Calculated properties

In the lab, unstrained Cs2LiVS4 (Fddd) shows a volume of 29.98 Å³/atom (diffraction). Within MACE-MPA-0 (machine-learned potential), Cs2LiVS4 (space group Fddd) (-1.2% uniaxial strain along [010]) is found to have an atomic volume of 32.8 Å3/atom. Experimentally, GaSb (F-43m) has a band gap of 0.68 eV (zinc-blende, direct). Within PBE0, zinc-blende gallium antimonide (space group No. 216) is found to have a calculated energy gap of 0.92 eV. Within PBE, tetragonal Li2ZnOSe (space group No. 123) (uniaxially strained by +1.2% along [100]) is found to have a c of 4.066 Å, a ρ_calc of 4.457 g/cm^3, an average nearest-neighbour interatomic distance of 2.168 Å, a shortest Li nearest-neighbour distance of 1.984 Å, a longest Li bond length in the first coordination shell of 2.012 Å and an average transverse strain of -0.274 %. Within PET-MAD-S 1.6 (machine-learned potential), Ga3AlAs4 (space group Pm) (-1% biaxial strain in the (001) plane) is found to have an atomic volume of 22.5 Å3/atom.